DFT results

Crystal	Space group	System	lab value	Theory	Remark	Result
HfZrNi4Al2	P-6m2	-	-	BLYP	-	atomic volume 15.2 Å³/atom
Sr2CuInO3S	P4/nmm	+1.6% biaxial strain in the (001) plane	-	hybrid DFT (HSE06)	without LO-TO splitting	highest-frequency Γ mode without LO–TO splitting 625 cm-1
chromium disilicide	I4/mmm	-	CrSi2 (P6222): highest zone-centre phonon = 456 cm⁻¹ (the highest Raman-active mode, at 295 K, by Raman spectroscopy, on a single crystal)	optB88-vdW	without LO-TO splitting	highest-frequency Γ mode without LO–TO splitting 464 cm-1
In4SbAs5	Imm2	-	-	hybrid DFT (HSE06)	-	calculated energy gap 0.40 eV
Fe3RuGa12	Amm2	-	-	DFT (PBEsol)	-	arithmetic mean of the Voigt and Reuss shear moduli 71.71 GPa; Young's modulus (Voigt–Reuss–Hill average) 179.1 GPa; maximum zone-centre phonon frequency ω_max of the modelled cell 348.0 cm-1; energy of mixing ΔE_mix (reference states: FeGa3 and RuGa3, both in space group P42/mnm) 4.027 meV per atom; Poisson's ratio (Voigt–Reuss–Hill average) 0.249; vL (polycrystal) 5.450 km/s
Na2RuO2Cl4	I4/mmm	-	-	MACE-MPA-0 (machine-learned potential)	-	atomic volume 20.7 Å³/atom
GaSn2	C2/m	-	-	DFT (r2SCAN)	-	atomic volume 24.5 Å³/atom
full-Heusler NbFe2Ga	Fm-3m	-	-	DFT (PBEsol)	-	arithmetic mean of the Voigt and Reuss shear moduli 122.8 GPa; Young's modulus (Voigt–Reuss–Hill average) 314.1 GPa; elastic stiffness c11 383.9 GPa; elastic stiffness c12 163.1 GPa; elastic stiffness c44 131.8 GPa; Poisson's ratio (Voigt–Reuss–Hill average) 0.279
Ti2WIn	P4/mmm	-	-	TM	-	atomic volume 17.2 Å³/atom
In2AlAs3	C2221	-	-	HSE12	-	calculated lowest direct bandgap 1.393 eV
Mg5ZnS2Se2Te2	P1	-	-	PET-MAD-S 1.6 (machine-learned potential)	-	formation enthalpy -1.28 eV atom⁻¹
stannic selenide	Pbcn	-	SnSe2 (P-3m1): volume = 25.64 Å³/atom (diffraction)	hybrid DFT (HSE06)	-	atomic volume 26.2 Å³/atom
SrIn2O4	Pnma	+2.4% uniaxial strain along [001]	-	DFT (r2SCAN)	without LO-TO splitting	highest-frequency Γ mode without LO–TO splitting 578 cm-1
Pt3Cu5	R-3m	-	-	HISS	-	calculated energy gap 0.00 eV
ZrTa2Hf3	P4/mmm	-	-	revTPSS	-	formation enthalpy 0.16 eV atom⁻¹
AlInAsSb	R3m	-	-	DFT (PBEsol)	-	atomic volume 28.7 Å³/atom
HgCdC4N4S4	I-4	+3% uniaxial strain along [100]	unstrained HgCdC4N4S4 (I-4): band gap = 3.27 eV	DFT (PBEsol)	-	calculated energy gap 2.62 eV
CsNaPH	P3m1	at 1 GPa	-	r2SCAN+D4	-	atomic volume 25.7 Å³/atom
LaBiAl2O6	Imm2	+1.5% uniaxial strain along [100]	-	DFT (PBEsol)	doubtful: this method may have relaxed the cell to another structure than the given one	minimum optical phonon frequency ω_min at the Γ point (imaginary modes negative) 12.70 cm-1
MgCd4Se5	R3m	-	-	DFT (r2SCAN)	-	minimum optical phonon frequency ω_min at the Γ point (imaginary modes negative) 24.85 cm-1
NbTiMo2	F-43m	-	-	PET-OMAD-S (machine-learned potential)	-	minimum optical phonon frequency ω_min at the Γ point (imaginary modes negative) 183.3 cm-1
MgGd3O	R-3m	-	-	hybrid DFT (HSE06)	-	calculated energy gap 0.00 eV
macedonite (lead(II) titanate)	-	+3% shear strain between [110] and [001]	-	DFT (PBEsol)	doubtful: it relaxed to a cell whose proportions differ from the given one's by over 8%	energy relative to the unstrained structure 1.970 meV per atom; shearing stress 1.675 GPa
TaAl2	P6222	at 10 GPa	-	rVV10	-	atomic volume 15.9 Å³/atom